First-principles data

WC run on LiNiOS in R3m finished: DOS within ~0.2 eV of E_F = 0.588 states/eV per atom, ⟨v_F⟩ = 2.727 10⁵ m/s
PBE run on rutile SnO₂, input structure in space group 58, Pnnm finished: average volume per atom = 12.6 Å³/atom [measured: volume = 11.92 Å³/atom (diffraction)]
PBEsol run on NaPbAs in No. 131 finished: density = 5.610 g cm⁻³, average distance from each atom to its closest neighbor = 2.780 Å, lattice parameter along the a axis = 5.246 Å, c = 6.564 Å, mean distance d_avg of the 2 nearest atoms from the Na site = 2.623 Å
PBEsol run on BaVO₂S in No. 25, [010] axis strained uniaxially by +1.5% finished: lattice parameter along the a axis = 3.725 Å, b = 4.560 Å, c = 4.996 Å, density = 4.938 g cm⁻³, average distance from each atom to its closest neighbor = 2.131 Å, minimum first-shell distance around S = 2.360 Å
HSE06 run on GeSiO₄ in No. 65, lattice parameters set to SnSiO₄ values finished: calculated bandgap energy = 2.72 eV
PBE run on BaYAgCuO₅ in No. 99 finished: total magnetic moment per atom = 0.06 μ_B/atom
r2SCAN+D3(BJ) run on GaBNAs in P-6m2, on the lattice of GaBNP finished: average distance from each atom to its closest neighbor = 1.839 Å, mean distance d_avg of the 3 nearest atoms from the As site = 1.839 Å
PBEsol run on Nb₆CoCu in No. 200 finished: average volume per atom = 16.0 Å³/atom